{"compound": "β-NaFeO₂", "method": "r2SCAN+U", "net magnetic moment μ [μ_B/atom]": 0.0, "experiment": "NaFeO2 (R-3m): saturation moment per atom 1.25 μB (in a saturating field, pulsed-field magnetization to 25 T)"}
{"compound": "Li3MnAs2", "space_group": "Ibam", "method": "PBE", "largest local moment [Bohr magnetons]": 3.25, "net magnetization [T]": 0.00, "absolute DOS spin polarization at E_F [%]": 0.0, "energy of the lowest non-ferromagnetic order relative to the ferromagnetic state [meV per magnetic atom]": -103}
{"compound": "PbZrF8", "space_group": "I-4m2", "method": "r2SCAN+rVV10", "relative mass loss Δm/m_0 for the first F₂ release step [%]": 4.2}
{"compound": "La₃Cu₃Bi₄", "space_group": "I4̄3d", "method": "HSE06", "mean atomic volume [Å³/atom]": 25}
{"compound": "Hf(AsO4)Cl", "space_group": "P21/m", "method": "r2SCAN", "ΔH_f [eV per atom]": -2.3}
{"compound": "ErTi₂Ga₄", "space_group": "I4/mmm", "method": "PBE", "ΔH_f [eV per atom]": -0.5}
{"compound": "BiCdO₂Br", "space_group": "I4mm", "method": "r2SCAN+rVV10", "mean atomic volume [Å³/atom]": 19}
{"compound": "MnO₂", "space_group": "Pbcn", "method": "r2SCAN+U", "mean atomic volume [Å³/atom]": 9, "experiment": "MnO2 (P42/mnm): volume 9.24 Å³/atom (diffraction)"}